Calculations on TaW3S8 (space group P-6m2) with optB88-vdW yield a cell volume per atom of 18.8 Å³ per atom.

Experimentally, Pt (Fm-3m) has a volume of 15.09 Å³/atom (diffraction). Calculations on Pt (space group Fm-3m) with r²SCAN yield a cell volume per atom of 15.3 Å³ per atom.

Calculations on half-Heusler LiMgBi with PET-OMat-S (machine-learned potential) yield a cell volume per atom of 26.7 Å³ per atom.

With PBEsol, we obtain for HfZrC2O8 (space group I-4m2) (at 1.5 GPa) a cell volume per atom of 9.2 Å³ per atom.

With PBE+D3(BJ), we obtain for HfSSe (space group P3m1) a cell volume per atom of 22.9 Å³ per atom.

When Cs2PtI6 (Fm-3m) is measured, the volume is 40.73 Å³/atom (diffraction). With PBEsol, we obtain for Cs2PtI6 (space group Fm-3m) a cell volume per atom of 39.9 Å³ per atom.

Calculations on orthorhombic YSc₂In₂N₅ (yttrium scandium indium nitride) (space group #63) with PBEsol yield a cell volume per atom of 12.4 Å³ per atom.

With PBEsol, we obtain for Cu2NiSnSe4 (space group I-4) a cell volume per atom of 21.5 Å³ per atom.

With PBE, we obtain for orthorhombic LiTi₃O₄ (lithium titanium oxide) (space group #65) (at 15 GPa) a cell volume per atom of 8.7 Å³ per atom.

With MACE-MPA-0 (machine-learned potential), we obtain for SrZn2As2 (space group P-3m1) a cell volume per atom of 23.0 Å³ per atom.

Experiment gives MgCuSb (F-43m) a volume of 19.55 Å³/atom (diffraction). Calculations on half-Heusler MgCuSb with PW91 yield a cell volume per atom of 20.3 Å³ per atom.

With PET-OMAD-S (machine-learned potential), we obtain for tetragonal In₆P₃As₂Sb (space group #115) (-2.4% uniaxial strain along [110]) a cell volume per atom of 27.6 Å³ per atom.

In experiments on HfO2 (P21/c), the volume is 11.53 Å³/atom (diffraction). Calculations on ferroelectric orthorhombic HfO₂ with WC yield a cell volume per atom of 11.0 Å³ per atom.

Calculations on rhombohedral Ti₂CN (space group #166) (-1.2% uniaxial strain along [1-100]) with GFN1-xTB (tight binding) yield a cell volume per atom of 9.5 Å³ per atom.

Calculations on orthorhombic CaMg₃H₈ (calcium magnesium hydride) (space group #71) with PBEsol yield a cell volume per atom of 11.2 Å³ per atom.

In experiments on FeNi (P4/mmm), the volume is 11.49 Å³/atom (diffraction). With PBE, we obtain for L10 FeNi a cell volume per atom of 11.3 Å³ per atom.

When unstrained InP (F-43m) is measured, the volume is 25.27 Å³/atom (diffraction). Calculations on wurtzite InP (space group #186) (+1.5% uniaxial strain along [0001]) with PBE yield a cell volume per atom of 26.6 Å³ per atom.

With PBE, we obtain for monoclinic TaW₃Si₈ (tantalum tungsten silicide) (space group #12) a cell volume per atom of 13.9 Å³ per atom.

Calculations on hexagonal NiSc₂SnO₆ (nickel scandium tin oxide) (space group #187) with MACE-MPA-0 (machine-learned potential) yield a cell volume per atom of 12.4 Å³ per atom.

With GFN1-xTB (tight binding), we obtain for GeSi3 (space group Cmcm) a cell volume per atom of 22.6 Å³ per atom.

Calculations on tetragonal CoMnSb (cobalt manganese antimonide) (space group #119) with PET-OMat-S (machine-learned potential) (remark: not the ground state) yield a cell volume per atom of 16.4 Å³ per atom.

Calculations on Ga4TeSeS2 (space group P3m1) (+1.6% biaxial strain in the (0001) plane) with PBE+D3(BJ) yield a cell volume per atom of 24.8 Å³ per atom.

In experiments on FePt (P4/mmm), the volume is 13.80 Å³/atom (diffraction). With PBEsol, we obtain for hexagonal FePt intermetallic (space group #187) a cell volume per atom of 13.5 Å³ per atom.

With SevenNet-0 (machine-learned potential), we obtain for tetragonal Ba₃HfO₅ (barium hafnium oxide) (space group #140) a cell volume per atom of 19.4 Å³ per atom.

With PET-OMat-S (machine-learned potential), we obtain for Fe2Ni4GeSi (space group P4/mmm) (-1% biaxial strain in the (001) plane) a cell volume per atom of 11.4 Å³ per atom.

With r²SCAN, we obtain for tetragonal LaRhGe₃ (lanthanum rhodium germanide) (space group #107) (+1.2% biaxial strain in the (110) plane) a cell volume per atom of 20.1 Å³ per atom.

With PET-OMAD-S+D3(BJ) (machine-learned potential), we obtain for In3GaSe4 (space group P3m1) (+1% biaxial strain in the (0001) plane) a cell volume per atom of 26.7 Å³ per atom.

Calculations on tetragonal ordered AlP₀.₅As₀.₅ (space group #115) with r²SCAN yield a cell volume per atom of 21.6 Å³ per atom.

Experiment gives Pt2Si (I4/mmm) at ambient pressure a volume of 15.49 Å³/atom (diffraction). With rev-vdW-DF2, we obtain for Pt2Si (space group P63/mmc) (at 16 GPa) a cell volume per atom of 14.0 Å³ per atom.

With SCAN, we obtain for tetragonal Pb₃SnSeTe₃ (space group #123) a cell volume per atom of 32.4 Å³ per atom.

With PET-OMAD-S (machine-learned potential), we obtain for orthorhombic ordered In₀.₇₅Ga₀.₂₅P (space group #47) (at 1.5 GPa) a cell volume per atom of 19.5 Å³ per atom.

With PBEsol, we obtain for cubic ordered Ca₀.₅Sr₀.₅Hg (space group #225) a cell volume per atom of 28.3 Å³ per atom.